At the DFT-PBEsol level, half-Heusler TaFeSb (ε_biax = +0.5% in the (001) plane) shows a density of 11.59 g/cm³, a mean distance to the nearest neighbour of 2.555 Å, a shortest distance from Ta to its first shell of neighbours of 2.555 Å, a longest distance from Ta to its first shell of neighbours of 2.555 Å and a strain normal to the (001) plane of -0.306 %.
According to PET-OMAD-S (machine-learned potential), orthorhombic Al2 In2 N3 P1 [Pmm2, no. 25] (+1.5% [100] uniaxial strain) has an energy relative to the unstrained cell of 1.552 meV/atom and a uniaxial stress, positive in tension of 2.247 GPa.
According to DFT-r2SCAN, monoclinic ruthenium platinum nickel silicide RuPtNi2Si4 [Pm, no. 6] has a density of states within about 0.2 eV of the Fermi level of 0.327 states/eV per atom.
At the DFT-r2SCAN level, VPtSi [F-43m] (on the lattice of VNiSi) shows a net moment of 0.33 μB per atom.
According to DFT-PBEsol, cubic Ti2MnOs intermetallic [Fm-3m, no. 225] (P = 3 GPa) has a density of states within about 0.2 eV of the Fermi level of 0.667 states/eV per atom, a mean Fermi velocity of 4.277 10⁵ m/s, a spin polarisation near the Fermi level of -24.45 % and a largest spin moment on one atom of 0.657 μB.
At the PET-OMAD-S (machine-learned potential) level, orthorhombic O3 Si1 Zn1 [Ibam, no. 72] (ε_biax = -0.75% in the (001) plane) shows a volume of 13.7 Å³ per atom. As measured, unstrained O3 Si1 Zn1 (C2/c) has a volume of 11.05 Å³/atom (diffraction).
At the SCAN level, orthorhombic tantalum vanadium oxide TaVO4 [Pmmm, no. 47] shows a density of states within about 0.4 eV of the Fermi level of 0.298 states/eV per atom, a spin polarisation near the Fermi level of 72.00 % and a largest spin moment on one atom of 1.814 μB.
According to rev-vdW-DF2, trigonal ordered MoSe0.5Te1.5 [P3m1, no. 156] (+1.6% [0001] uniaxial strain) has an energy relative to the unstrained cell of 0.677 meV/atom and a uniaxial stress, positive in tension of 0.656 GPa.
At the BLYP level, tetragonal ordered CsCl0.2Br0.8 [I4/m, no. 87] (shear strain of +1.5% between the [100] and [001] directions) shows an energy relative to the unstrained cell of 0.154 meV/atom and a shear stress of 0.064 GPa.
At the DFT-PBE level, hexagonal rhodium germanide RhGe [P6_3/mmc, no. 194] shows a volume of 16.2 Å³ per atom. Experiment gives RhGe (Pnma) a volume of 15.01 Å³/atom (diffraction).
According to DFT (LDA), trigonal ordered InP0.5Sb0.5 [P3m1, no. 156] (P = 3 GPa) (remark: without LO-TO splitting) has a top optical phonon of 319 cm⁻¹.
According to r2SCAN+rVV10, cubic BaTiO3 has a volume of 12.8 Å³ per atom. Measurements on BaTiO3 (Pm-3m) find a volume of 13.14 Å³/atom (298 K, diffraction).
According to HSEsol, B1 AlN has a calculated smallest direct gap of 7.093 eV. Experimentally, AlN (F-43m) has a smallest direct gap of 5.93 eV (film, spectroscopic ellipsometry).
At the EAM (force field) level, rhombohedral TiTa intermetallic [R-3m, no. 166] shows a volume of 17.7 Å³ per atom.
According to DFT-PBEsol, trigonal strontium hafnium tin oxide Sr3Hf2SnO9 [P-3m1, no. 164] has a volume of 13.6 Å³ per atom.
At the MACE-MPA-0 (machine-learned potential) level, trigonal ordered InAs0.5Sb0.5 [P3m1, no. 156] shows an energy of formation of -0.17 eV per atom.
At the DFT-PBE level, rhombohedral scandium indium oxide ScInO3 [R3c, no. 161] shows an energy of formation of -2.51 eV per atom.
At the PET-MAD-S 1.6 (machine-learned potential) level, orthorhombic titanium tungsten oxide TiWO5 [Pmn2_1, no. 31] shows a volume of 13.1 Å³ per atom.
At the MACE-MPA-0 (machine-learned potential) level, cubic barium silver antimonide Ba2AgSb [Fm-3m, no. 225] (remark: without LO-TO splitting) shows a top optical phonon of 90 cm⁻¹.
According to DFT-PBEsol, 2H-CuGaO2 [P63/mmc] (remark: without LO-TO splitting) has a top optical phonon of 755 cm⁻¹. In experiments on CuGaO2 (rhombohedral delafossite, R-3m), the highest zone-centre phonon is 729 cm⁻¹ (Raman spectroscopy).
At the DFT-r2SCAN level, Al2NP [P3m1] shows a volume of 15.0 Å³ per atom.
At the DFT (LDA) level, MoRe3 [P-6m2] shows a density of states within about 0.2 eV of the Fermi level of 1.022 states/eV per atom and a mean Fermi velocity of 4.088 10⁵ m/s.
According to DFT (LDA), a sheet of GeBiSbTe4 (remark: doubtful) has an electron affinity of 5.22 eV.
According to HSE06@PBE, trigonal cesium rubidium chloride Cs5RbCl6 [P-3m1, no. 164] has a calculated band gap of 6.30 eV.